Computed values

gallium arsenide (GaAs)
functional: HSE03
computed VBM–CBM gap: 1.23 eV
experiment: band gap = 1.42 eV (300 K, bulk)

ordered Mg0.25Zn0.75S (Amm2, #38)
functional: PBE0@PBE
computed VBM–CBM gap: 4.05 eV
experiment: Mg0.25Zn0.75S (alloy, P63mc): band gap = 3.95 eV (film, 300 K, optical transmission)

Sn3Ge4Si5 (P3m1), -1.5% biaxial strain in the (0001) plane, other dimensions held
functional: GGA-PBEsol
computed VBM–CBM gap: 0.00 eV

ordered GaSe0.5S0.5, 2D form, biaxially strained in plane by +4.5%
functional: PBE+D3(BJ)
computed VBM–CBM gap: 1.27 eV

L12-ordered Au3Cu, -1% axial strain in the [001] direction
functional: GGA-PBEsol
computed VBM–CBM gap: 0.00 eV
experiment: unstrained Au3Cu (ordered L1_2, Pm-3m): band gap = 0 eV (metallic, no gap)

ordered In0.5Ga0.5P (P3m1, #156), in the unit cell of InGaAs2
functional: LDA
remark: doubtful: the gap is so narrow that the bands may be crossed or inverted
computed VBM–CBM gap: 0.02 eV
experiment: unstrained In0.5Ga0.5P (phase not stated): band gap = 1.8 eV

InSbSTe2, 2D form
functional: HSE06@PBE
computed VBM–CBM gap: 0.54 eV

Li4NiF7 (F-43m, #216)
functional: GGA-PBE
remark: doubtful
computed VBM–CBM gap: 0.00 eV

monoclinic hafnium oxide
functional: WC
computed VBM–CBM gap: 4.04 eV
experiment: band gap = 5.7 eV (monoclinic)

barium disulfide (BaS2) (C2/c, #15), (001) in-plane biaxial strain of +2%
functional: HSE06@PBE
computed VBM–CBM gap: 2.70 eV
experiment: BaS2 (C2/c): band gap = 2.7 eV (film, 295 K, optical transmission)

hexagonal cesium magnesium chloride, (0001) in-plane biaxial strain of -0.5%
functional: PBE0@PBE
computed VBM–CBM gap: 7.24 eV
experiment: unstrained CsMgCl3 (P63/mmc): band gap = 8.5 eV

YPb2TaO6 (Amm2, #38), +3% axial strain in the [010] direction
functional: PBE0
computed VBM–CBM gap: 4.58 eV